Calculated properties

Formula & Space group & Case & Functional & Remark & ω$_{max}$(Γ) [cm⁻¹] & measured \\
\hline
MgPtPdAl & F-43m & - & SevenNet-l3i5 (machine-learned potential) & without LO-TO splitting & 267 & - \\
rhombohedral CsRbHCl & R3m & +1.6% biaxial strain parallel to (0001), zero out-of-plane strain & PBEsol & without LO-TO splitting & 525 & - \\
NiAs-type SnCu & P63/mmc & +1.5% shear strain between [0001] and [11-20] & optB88-vdW & without LO-TO splitting & 193 & - \\
Ca4PI5 & C2/m & - & PET-OMat-S (machine-learned potential) & without LO-TO splitting & 258 & - \\
Cu2ZnGeTe4 & I-42m & +1.5% uniaxial strain along [100] & SG4 & without LO-TO splitting & 222 & - \\
monoclinic NbIr & P2/m & - & HSE06 & without LO-TO splitting & 210 & - \\
Cu5Ni & P4/mmm & - & r2SCAN & without LO-TO splitting & 273 & - \\
rhombohedral Ca$_2$Rh$_3$Ni & R$\bar{3}$m & uniaxial [1$\bar{1}$00] strain of -1% & PET-OMat-S (machine-learned potential) & without LO-TO splitting & 255 & - \\
Pd4Cu & I4/mmm & - & PBEsol & without LO-TO splitting & 237 & - \\
ScNbO4 & Cmc21 & - & MACE-MPA-0 (machine-learned potential) & without LO-TO splitting & 929 & - \\
orthorhombic HfGa$_5$ & Cmmm & constrained to the HfAl$_5$ lattice & HSE06 & without LO-TO splitting & 210 & - \\
hexagonal ScGaAl & P$\bar{6}$m2 & - & PBEsol & without LO-TO splitting & 337 & - \\
hexagonal Ba$_2$CuAu & P6$_3$/mmc & uniaxial [1$\bar{1}$00] strain of -0.75% & r2SCAN & without LO-TO splitting & 137 & - \\
In2Al2NSb3 & P3m1 & - & r2SCAN & without LO-TO splitting & 514 & - \\
trigonal SrCaNI & P$\bar{3}$m1 & -1.5% biaxial strain parallel to (0001), zero out-of-plane strain & PBEsol & without LO-TO splitting & 455 & - \\
tetragonal NaRbAu$_2$ & P4/mmm & - & PBEsol & without LO-TO splitting & 169 & - \\
Al2Se3 & Cc & -2% biaxial strain in the (001) plane & PBEsol & without LO-TO splitting & 422 & - \\
AgCdGaSe3 & Cm & - & PBEsol & without LO-TO splitting & 260 & - \\
tetragonal Si$_5$CGe$_4$ & I$\bar{4}$m2 & P = 6 GPa & MACE-MPA-0 (machine-learned potential) & without LO-TO splitting & 524 & - \\
Fe5Co & Cmmm & - & r2SCAN & without LO-TO splitting & 314 & - \\
orthorhombic CdHg$_4$SSe$_4$ & Imm2 & - & Stillinger-Weber (force field) & without LO-TO splitting & 336 & - \\
hexagonal NaLuO$_2$ & P6$_3$/mmc & uniaxial [1$\bar{1}$00] strain of -2% & r2SCAN & without LO-TO splitting & 527 & - \\
NiAl3 & C2/m & - & HSE06 & doubtful: it relaxed to a cell whose proportions differ from the given one's by over 8%; without LO-TO splitting & 419 & - \\
β-InSe & P63/mmc & - & optB88-vdW & without LO-TO splitting & 215 & highest zone-centre phonon = 226.7 cm⁻¹ (single crystal, Raman) \\
orthorhombic MnCo & Pmma & - & r2SCAN & without LO-TO splitting & 322 & - \\
NiAs-type niobium(II) sulfide & - & uniaxial [1$\bar{1}$00] strain of +1% & MACE-MPA-0 (machine-learned potential) & without LO-TO splitting & 381 & - \\
rhombohedral Ni$_4$Ag & R$\bar{3}$m & constrained to the Pd$_4$Ag lattice & r2SCAN & doubtful: the run may have ended in a false, metastable or unconverged electronic or spin state; without LO-TO splitting & 258 & - \\
tetragonal MgCu$_2$Zn & P4/mmm & - & PBEsol & without LO-TO splitting & 308 & - \\
Ta5Pb & Cmmm & - & PBEsol & without LO-TO splitting & 192 & - \\
tetragonal La$_4$Sc & I4/m & - & PBEsol & without LO-TO splitting & 141 & - \\
monoclinic In$_2$Ga$_2$S$_5$Se & C2 & - & r2SCAN & without LO-TO splitting & 350 & - \\
tetragonal Sc$_2$RuGa & P4/mmm & P = 1.5 GPa & PET-OMat-S (machine-learned potential) & without LO-TO splitting & 313 & - \\